At the r2SCAN meta-GGA level, Hf2O8SnZr [Cm] shows a Θ_D (elastic) of 364.5 K.

According to DFT-LDA, an atomically thin sheet of ordered Hf0.8Zr0.2S2 [C2/m] (thickness 1 layer) has a calculated bandgap of 0.99 eV.

According to PET-MAD-S 1.6 (machine-learned potential), NbSi4Ti [Amm2] has a lowest zone-center optical phonon frequency (negative if imaginary) of 155.3 cm⁻¹.

According to HSE03, α-PbO2-type titania has a calculated widest gap in the density of states around E_F of 3.756 eV and a calculated HOMO-LUMO gap of 3.756 eV. Experimentally, TiO2 (Pbcn) has a band gap of 3.18 eV (powder, nanostructure, valence-loss EELS and UV-VIS diffuse reflectance).